First-principles data

Mn$_{2}$Ga$_{5}$(100) surface [P4/mbm, No. 127], 13.0 Å thick film / DFT-HSE06 / density of states within about 0.2 eV of the Fermi level 0.358 states/eV per atom / spin polarisation near the Fermi level -19.34 % / largest spin moment on one atom 4.054 μB
TaW$_{3}$Mo [Fmm2, No. 42] / DFT-r2SCAN / density of states within about 0.4 eV of the Fermi level 0.433 states/eV per atom / shear modulus (Hill average) 127.7 GPa / Young's modulus (Hill average) 333.2 GPa / Poisson's ratio (Hill average) 0.305 / longitudinal speed of sound in a polycrystal 5.179 km/s / transverse speed of sound in a polycrystal 2.742 km/s
24R-carborundum [R3m, No. 160], $\mathrm{Cd_{Si}}$ (site 1 of 8), 4.17% Cd doping / DFT-HSE06 / calculated widest gap near the Fermi level 1.052 eV / calculated gap between filled and empty levels 0.127 eV / net spin moment of the cell 2 μB / largest spin moment on one atom 0.320 μB; vs measured: undoped SiC (24R, R3m): band gap 2.73 eV (indirect, exciton energy gap (exciton binding energy not added), low temperature, optical absorption and luminescence)
Ag8Cu [P-3m1], neutral Cu vacancy, 36-atom cell / DFT-r2SCAN / density of states within about 0.4 eV of the Fermi level 0.263 states/eV per atom
Au$_{2}$Cu$_{3}$ [I4/mmm, No. 139] / DFT-PBEsol / density of states within about 0.2 eV of the Fermi level 0.302 states/eV per atom
CrPdAu2 [P4/mmm], neutral Pd-on-Au antisite, 32-atom cell / DFT-r2SCAN / density of states within about 0.4 eV of the Fermi level 0.647 states/eV per atom / spin polarisation near the Fermi level 72.89 % / net spin moment of the cell 33.41 μB / largest spin moment on one atom 3.879 μB
Ni$_{2}$ZnAl$_{2}$ [P4/mbm, No. 127] / DFT-PBEsol / elastic constant C33 185.0 GPa / elastic constant C44 98.81 GPa / Poisson's ratio (Hill average) 0.286
FeCoNi [Pnma] / optPBE-vdW / net magnetic moment 1.50 μB/atom; vs measured: Fe0.3333Co0.3333Ni0.3333 (alloy, Fm-3m): saturation moment per atom 1.7 μB (5 K, SQUID magnetometry)
Ti$_{4}$ZnAlC$_{2}$ [Amm2, No. 38] / DFT-r2SCAN / lattice constant a 13.69 Å / lattice constant b 3.048 Å / lattice constant c 5.281 Å / density 4.640 g/cm³ / mean distance to the nearest neighbour 2.295 Å / mean distance from Ti to its 3 nearest neighbours 2.104 Å
Zr3Ag5 [P4/mmm], (110) surface, 7.1 Å film / DFT-r2SCAN / surface energy 1.34 J/m2
LiAlP$_{2}$S$_{6}$ [C2/c, No. 15], sheet, 2-layer-thick film / mBEEF / electron affinity 3.56 eV
HfRuGe [Cc, No. 9], $\mathrm{Sn_{Ge}}$ (next to 3 Hf and 6 Ru), 1 in every 12 substituted / DFT-r2SCAN / substitution energy 1.12 eV